DFT results

According to TASK, Au2BrI [P4_2cm] has a calculated band gap of 2.01 eV.
According to DFT-PBEsol, Fe6PtNi2 [C2/m] has a calculated band gap of 0.00 eV.
At the r2SCAN+D3(BJ)-ATM level, YAgS2 [P3m1] shows a formation energy of -1.63 eV/atom.
At the DFT-HSE06 level, Tl5F3Br2(010) surface [C2/m] (thickness t = 6.4 Å) shows a calculated band gap of 3.16 eV.
According to HISS, Hf2SSe3 [Pmn21] has a calculated band gap of 1.60 eV. As measured, Hf2SSe3 (alloy, P-3m1) has a band gap of 1.35 eV (300 K, optical absorption edge).
According to DFT-r2SCAN, Fe3PtNi2(110) surface [P4/mmm] (thickness t = 7.3 Å) has a surface energy of 2.33 J/m2.
According to DFT-PBEsol, Rh4NiSi2 [R-3m] has a lattice constant a of 4.023 Å and a lattice constant c of 19.67 Å.
At the DFT-r2SCAN level, HfTa5Ir10 [P2/m] shows a formation energy of -0.68 eV/atom.
According to DFT-PBEsol, a neutral nickel monovacancy in TiNiZnIn [F-43m] (relative to the pure elements, supercell of 32 atoms) has a formation energy of 1.22 eV.
According to HISS, a neutral tin-on-silicon antisite defect in SnGeSi2O8 [P-4] (24-site supercell) has a calculated widest gap near the Fermi level of 6.215 eV and a calculated gap between filled and empty levels of 6.215 eV.
At the r2SCAN+rVV10 level, a chlorine atom occupying a sulfur lattice site in TlCuS [P4/nmm] (1 out of 8) shows a substitution energy of 0.01 eV.
According to DFT-r2SCAN, a neutral Zn vacancy (site 2 of 3) in Sr2Pd4Zn5 [Fmmm] (33-atom cell) has a density of states within about 0.4 eV of the Fermi level of 0.305 states/eV per atom.
According to DFT-r2SCAN, Co3Ni2Ag3 [Cmmm] has a volume of 13.4 Å³/atom.
At the DFT-r2SCAN level, TiTaCo6 [Pmm2] (remark: doubtful) shows a density of states within about 0.4 eV of the Fermi level of 0.793 states/eV per atom, a spin polarisation near the Fermi level of -47.00 % and a largest spin moment on one atom of 1.570 μB.
According to DFT-r2SCAN, neutral oxygen in an interstitial position in Nb2MoGa2 [P4/mbm] (30-site supercell) has a largest shift of a host atom of 0.196 Å.
According to DFT-PBEsol, a zinc atom occupying an aluminum lattice site (site 4 of 5) in Ti4CuAl5 [P3m1] (1 out of 20) has a substitution energy of 0.44 eV.
At the AM05 level, the (11-20) surface of AgCu3 [R-3m] (4.0 Å film) (remark: doubtful: it includes the strain energy of another functional's geometry) shows a surface energy of 1.76 J/m2.
According to DFT-r2SCAN, Cs2KRhCl6(110) surface [Fm-3m] (thickness t = 14.9 Å) has a surface energy of 0.23 J/m2.
At the DFT-PBEsol level, Ac2Cu2O5 [C2/m] shows a formation energy of -2.15 eV/atom.
According to r2SCAN+rVV10, Ca3Al2Si2 [Immm] has a volume of 24.3 Å³/atom. In the lab, it shows a volume of 23.85 Å³/atom (diffraction).
At the DFT-HSE06 level, substitutional vanadium (16-fold site) in Nb [P6_3/mmc] (1 out of 36) shows a density of states within about 0.4 eV of the Fermi level of 0.620 states/eV per atom.
At the WC level, the (11-20) surface of MoRu2Co [P-6m2] (5.4 Å film) shows a net magnetic moment of 0.57 μB/atom.
According to MS0, a (100) film of CrP2 (about 7 Å thick) has a work function of 4.59 eV.
According to r2SCAN+D3(BJ), KCaAs(100) surface [P4/nmm] (thickness t = 10.1 Å) (remark: doubtful: it includes the strain energy of another functional's geometry) has a surface energy of 0.60 J/m2.
According to DFT-r2SCAN, a neutral nickel monovacancy (site 2 of 2) in SrNi2TeO6 [R3] (40-site supercell) has a mean outward shift of the defect site's first shell of neighbours of 0.163 Å and a largest shift of a host atom of 0.303 Å.
According to DFT-PBEsol, a (10-10)-oriented slab of BaRh2In (≈12-Å-thick layer with the outermost Rh substituted by Ir, indices in the ordered crystal's lattice basis) has a work function of 3.36 eV.
At the DFT (LDA) level, Y4GeBiSe2 [P2/m] shows a density of states within about 0.4 eV of the Fermi level of 0.285 states/eV per atom.
According to DFT-PBEsol, Y3ScRh4Te4 [P-43m] has a formation energy of -1.11 eV/atom.
At the HISS level, V5S4(101) surface [I4/m] (thickness t = 8.8 Å) (remark: doubtful: it includes the strain energy of another functional's geometry) shows a surface energy of 1.62 J/m2.
At the DFT-PBEsol level, ScPdIn2(001) surface [Cmcm] (thickness t = 3.6 Å) shows a surface energy of 1.41 J/m2.
At the DFT-HSE06 level, Y3ScAg2(110) surface [P4/mmm] (thickness t = 10.1 Å) shows a density of states within about 0.2 eV of the Fermi level of 0.746 states/eV per atom.
At the DFT-PBEsol level, Ti3FeIr2(101) surface [P4/mmm] (thickness t = 8.4 Å) shows a surface energy of 2.82 J/m2.